DFT results

When orthorhombic YThFeCo3Al2 (Pmma, orthorhombic) is calculated with r²SCAN (remark: the magnetic order is undecided), the maximum on-site magnetic moment is 2.70 Bohr magnetons, the saturation magnetisation μ_0M_s is 0.59 T, the magnitude of the spin polarization at the Fermi level is 12 % and the lowest energy among non-FM spin configurations, referenced to FM is 4 meV per magnetic atom. When monoclinic Mg8Hg7RuSe8S7Cl (Cm, monoclinic) is calculated with r²SCAN+rVV10, the maximum on-site magnetic moment is 1.78 Bohr magnetons, the saturation magnetisation μ_0M_s is 0.00 T and the lowest energy among non-FM spin configurations, referenced to FM is -54 meV per magnetic atom. When Co2FeSi (Fm-3m) is calculated with r²SCAN, the maximum on-site magnetic moment is 3.10 Bohr magnetons, the saturation magnetisation μ_0M_s is 1.59 T and the magnitude of the spin polarization at the Fermi level is 70 %. In the lab, Co2FeSi (Fm-3m) shows an ordered moment of 2.6 μB (L2_1 full Heusler, for Fe, 300 K, XMCD at L2) and a saturation magnetisation of 1.508 T (L21). When triclinic Lu3TaV7SiO24 (P1, triclinic) is calculated with HSE, the maximum on-site magnetic moment is 0.73 Bohr magnetons, the saturation magnetisation μ_0M_s is 0.00 T and the lowest energy among non-FM spin configurations, referenced to FM is -4 meV per magnetic atom.